Calculated properties

Task: estimate the HSE06@PBE result for Na₂Be₃S₄ [P6̄m2, #187] (under biaxial strain of +1.2% in the (0001) plane).
Answer: calculated E_g 3.51 eV

When unstrained Si (Fd-3m) is measured, the volume is 20.02 Å³/atom (298 K, diffraction).
Task: estimate the DFT (PBE) result for open-framework silicon (Si24) [Cmcm, #63] (-1.2% strain applied along the [010] axis).
Answer: mean atomic volume 21.8 Å³ per atom

Q: What does PBE0@PBE give for SnSi₁₁ [Cm, #8]?
A: The calculated E_g is 1.53 eV.

Q: What does DFT (r2SCAN) give for IrCu2Al6 [P2/m] (at 4 GPa)?
A: The density of states within about 0.2 eV of the Fermi energy is 0.301 states/eV per atom.

Task: estimate the DFT (r2SCAN) result for GeSiCSn [P3m1, #156].
Answer: density of states within about 0.2 eV of the Fermi energy 0.193 states/eV per atom

Q: What does DFT (PBE) give for Sc₂SnSiO₇ [Cm, #8]?
A: The average distance from the Sn site to its 4 nearest neighbors is 1.979 Å.

Task: estimate the MACE-MPA-0 (machine-learned potential) result for CaAl₂PbO₆ [P4/mmm, #123].
Answer: enthalpy of formation -2.36 eV per atom

Q: What does GFN1-xTB (tight binding) give for NbWSe₄ [P3̄m1, #164] (under biaxial strain of -1.6% in the (0001) plane)?
A: The mean atomic volume is 17.8 Å³ per atom.